Simulation summary

According to PBEsol, tetragonal AgAlSe2 [P-4m2, No. 115] has a volume of 24.1 Å³ per atom. When AgAlSe2 (I-42d) is measured, the volume is 23.83 Å³/atom (diffraction).